DFT results

Na2GeO3 (Cmc21, No. 36), at 5 gigapascals
functional: PET-MAD-S 1.6+D3(BJ) (machine-learned potential)
atomic volume: 13 A^3/atom
expt.: Na2GeO3 (Cmc21) at ambient pressure: volume 13.78 Å³/atom (diffraction)

MnPdPt2 (P4mm)
functional: MACE-MPA-0 (machine-learned potential)
atomic volume: 15 A^3/atom

ordered TiSi0.5Ge0.5 (P-6m2, No. 187), under biaxial strain of +2% in the (11-20) plane
functional: DFT-PBEsol
atomic volume: 17 A^3/atom

Ge13Si3 (Cm), -1.5% uniaxial strain along [010]
functional: DFT-PBE
atomic volume: 23 A^3/atom